Crystal	Symmetry	Case	Theory	Remark	Result	measured
tetragonal TiAl₂	I4₁/amd, tetragonal	biaxial ε∥ = -1.5%, (001) plane	EAM (force field)	-	energy relative to the unstrained cell 4.177 meV/atom; mean in-plane stress, positive in tension -2.796 GPa	-
MgV2O5	Cmcm	at 6 GPa	r2SCAN	doubtful	hole mass (harmonic mean over directions) 4.907 m_e	-
2H delafossite silver aluminum oxide	-	biaxial ε∥ = +2.4%, (112̄0) plane	HSE06+BSE	-	median energy of the optical transitions 5.021 eV	-
monoclinic AsOF	P2₁/c, monoclinic	-	SevenNet-0+D3(BJ) (machine-learned potential)	-	shear modulus (Hill average) 9.03 GPa; Young's modulus (Hill average) 22.73 GPa; energy relative to the P21 structure -17.91 meV/atom; Poisson's ratio (Hill average) 0.259	-
monoclinic Ga₃Al₅PAs₇	Pm, monoclinic	-	PBE0-1/3	-	computed band gap 3.12 eV	-
Cu3PO4	P-3m1	-	rev-vdW-DF2	-	volume 11.5 Å³ per atom	-
orthorhombic AsTaO₄	Cmc2₁, orthorhombic	-	r²SCAN+rVV10	-	computed smallest direct gap 3.361 eV	-
triclinic Cu₃As₂O₈	P1̄, triclinic	-0.75% [100] uniaxial strain	HSE06	not the ground state	volume 12.2 Å³ per atom	unstrained Cu3As2O8 (P21/c): volume = 11.37 Å³/atom (diffraction)